DFT results

A sheet of Ge3Si3P4As2 [Cm] (1 layer) was studied in PBE+D3(BJ), where its formation energy equals 0.03 eV/atom.
Experimentally, bulk SiO2 (P42/mnm) has an optical gap of 8.75 eV (single crystal, 290 K, optical absorption threshold). The (10-10) surface of α-quartz SiO2 [P3221] (7.1 Å film) was studied in DFT-HSE06 (remark: doubtful: the cell's symmetry or starting geometry may have kept it from a lower structure), where its calculated smallest direct gap equals 3.779 eV.
Within TPSS, an antimony atom occupying a germanium lattice site (Sb(Ge)) (site 2 of 6) in ordered Sn0.25Si0.25Ge0.5 [Pm] (1 in every 12 substituted) (remark: doubtful) is found to have a density of states within about 0.4 eV of the Fermi level of 0.154 states/eV per atom.
The (101) surface of SrNi2Ge2 [I4/mmm] (3.8 Å film) was studied in DFT-PBEsol, where its mean distance to the nearest neighbour equals 2.391 Å, its distance between the film's outermost nuclei equals 3.125 Å and its shortest distance between two atoms equals 2.254 Å.
Within DFT-r2SCAN, a lead atom occupying a bismuth lattice site (Pb(Bi)) in Laves phase CsBi2 (1 in every 16 substituted) is found to have a lattice constant a of 9.767 Å, a mean distance from the doped site to its 6 nearest neighbours of 3.451 Å and a change in volume per atom of 0.284 %.
A lutetium atom occupying a hafnium lattice site (Lu(Hf)) (next to 6 S) in ordered HfS1.5Se0.5 [P3m1] (1 in every 8 substituted) was studied in r2SCAN+D3(BJ), where its lattice constant a equals 3.682 Å, its lattice constant c equals 11.73 Å, its mean distance from the doped site to its 6 nearest neighbours equals 2.629 Å and its change in volume per atom equals -0.427 %.
Within DFT-HSE06, the (110) face of Cs2NaScF6 [Fm-3m] (film 12.1 angstroms in thickness) is found to have an electron affinity of 1.45 eV.
Within B3LYP, Sc2GaAlN4 [P3m1] is found to have a calculated band gap of 4.45 eV.